[DFT-r2SCAN] KAu3Sn3 [Pmmn]: lattice parameter a = 4.663 Å, lattice parameter b = 7.784 Å, cell length c = 9.391 Å, theoretical density = 9.608 g cm⁻³, mean nearest-neighbour distance = 2.893 Å, smallest interatomic separation = 2.775 Å [measured: a = 4.661, b = 7.659, c = 9.271 Å (293 K, diffraction, on the paper's own axes)]
[PET-OMAD-S (machine-learned potential)] Sr4Zn8SnGeSi6 [I-42m]: formation energy per atom = -0.34 eV per atom
[DFT-PBEsol] FrLiZnPo2 [I-4m2], Bi substituting for Po, 1 in 10: calculated E_LUMO − E_HOMO = 0.050 eV
[mBEEF] Hf4CoAg [P4/mmm], (110) surface plane, 8.9 Å slab: magnetization M = 0.17 Bohr magnetons per atom